Computed values

AlAg (space group Pm) was studied in r2SCAN+SOC, where its near-Fermi-level density of states (DOS, window half-width ≈ 0.2 eV) equals 0.269 states/eV per atom. CuAgLaCa (space group F-43m) was studied in vdW-DF-C09, where its calculated Eg equals 0.00 eV. Within rVV10, LuFBr2 (space group Immm) is found to have a frequency of the highest optical mode at Γ in the computed cell of 508.9 cm-1. Na2RbP (space group R-3m) was studied in BEEF-vdW, where its stiffness matrix element C44 equals 5.97 GPa, its VRH Poisson's ratio equals 0.214, its speed of sound (longitudinal, polycrystalline) equals 3.535 km/s, its shear sound speed (polycrystalline) equals 2.133 km/s and its Debye temperature derived from elastic moduli equals 222.5 K. Within SCAN, ScNbCo4 (space group F-43m) (+2% biaxial strain in the (110) plane, other dimensions held) is found to have a near-Fermi-level density of states (DOS, window half-width ≈ 0.2 eV) of 1.299 states/eV per atom. NaY2AgSe4 (space group P2/m) (-2% uniaxial strain along [010]) was studied in r2SCAN+rVV10, where its calculated minimum direct energy gap equals 2.239 eV. Within HISS+SOC, BiCaS3 (space group C2/m) is found to have a calculated minimum direct energy gap of 1.785 eV and a directionally averaged hole effective mass (harmonic mean) of 0.290 m_0. PdNi2Ga (space group P4/mmm) was studied in PBEsol, where its formation enthalpy equals -0.33 eV per atom. ordered Sn1.25Si0.75Pb (space group P3m1) was studied in SCAN+rVV10, where its near-Fermi-level density of states (DOS, window half-width ≈ 0.4 eV) equals 0.197 states/eV per atom. Ca2SrNSb (space group P4/mmm) was studied in PET-OMAD-S+D3(BJ) (machine-learned potential), where its stiffness matrix element C44 equals 45.29 GPa, its VRH Poisson's ratio equals 0.163, its speed of sound (longitudinal, polycrystalline) equals 5.466 km/s, its shear sound speed (polycrystalline) equals 3.467 km/s and its Debye temperature derived from elastic moduli equals 400.4 K. SnZnCs2Cl6 (space group Fm-3m) was studied in HSE06, where its cell volume per atom equals 29.8 Å^3/atom. Within r2SCAN, Pt3Zn (space group I4/mmm) is found to have a bulk resistivity at room temperature of 41.5 uOhm cm. Sc2GaAlN4 (space group P2/m) (+1% uniaxial strain along [100]) was studied in PBEsol, where its ΔE vs. the undeformed cell equals 0.956 meV/atom and its axial stress under uniaxial loading (tensile positive) equals 3.250 GPa. Within HSEsol, In4NSb2As (space group Pm) is found to have a cell volume per atom of 26.5 Å^3/atom. Within AM05, WZn2Ag (space group P4/mmm) is found to have a formation enthalpy of 0.11 eV per atom. ordered Ca2NCl0.5I0.5 (space group P-6m2) was studied in PBEsol, where its directionally averaged hole effective mass (harmonic mean) equals 0.570 m_0, its polycrystalline shear modulus in the Voigt-Reuss-Hill approximation equals 38.23 GPa, its Hill-averaged Young's modulus equals 94.53 GPa, its stiffness matrix element C11 equals 127.0 GPa and its stiffness matrix element C12 equals 38.13 GPa. Cd4Mg2TeSSe4 (space group C2/m) was studied in HSE06, where its calculated Eg equals 0.34 eV. BiNa2LiCl6 (space group R3) was studied in CAM-B3LYP, where its calculated Eg equals 7.84 eV. ScLaP (space group I4/mmm) was studied in vdW-DF-cx, where its near-Fermi-level density of states (DOS, window half-width ≈ 0.2 eV) equals 1.334 states/eV per atom. ordered In0.25Al0.75As0.25P0.75 (space group R3m) was studied in PET-OMAD-S (machine-learned potential), where its cell volume per atom equals 22.2 Å^3/atom. TaScSr2O6 (space group R-3) was studied in HSE06, where its calculated Eg equals 5.12 eV. AlB2-type TaB2 (space group P6/mmm) was studied in r2SCAN+rVV10, where its cell volume per atom equals 9.1 Å^3/atom. In experiments on it, the volume is 8.81 Å³/atom (diffraction). Within MS2, LiYPtPb (space group F-43m) is found to have a CBM effective mass of 0.40 m_0. Within HISS, D019 Ir3Mo (+1.5% biaxial strain in the (0001) plane) is found to have a near-Fermi-level density of states (DOS, window half-width ≈ 0.2 eV) of 0.402 states/eV per atom, a ΔE vs. the undeformed cell of 16.27 meV/atom and a ⟨σ∥⟩ (tension positive) of 11.76 GPa. Within PBEsol, NbFeO4 (space group Cmmm) (remark: not the ground state) is found to have a formation enthalpy of -2.04 eV per atom. BaSbAsO6 (space group P312) (at 4 GPa) was studied in r2SCAN, where its lowest ω_opt(Γ) (< 0 if imaginary) equals 104.6 cm-1. In4P3Sb (space group P-43m) was studied in PET-OMat-S+D3(BJ) (machine-learned potential) (remark: without LO-TO splitting), where its highest-frequency Γ mode without LO–TO splitting equals 297 cm-1. Within r2SCAN, Zn2CaPI3 (space group Pm) is found to have a calculated Eg of 2.76 eV. Within PBEsol, LaCaNaF6 (space group P3) (-2% biaxial strain in the (0001) plane) is found to have a ΔE vs. the undeformed cell of 4.209 meV/atom and a ⟨σ∥⟩ (tension positive) of -2.604 GPa. 1T-PtS2 (space group P-3m1) (+1.5% biaxial strain in the (10-10) plane) was studied in r2SCAN+D3(BJ), where its ΔE vs. the undeformed cell equals 2.987 meV/atom and its ⟨σ∥⟩ (tension positive) equals 1.705 GPa. Within PBEsol, V5Ge (space group Cmmm) is found to have a formation enthalpy of -0.21 eV per atom. AlRh2NiC (space group P4/mmm) was studied in HISS, where its cell volume per atom equals 11.8 Å^3/atom.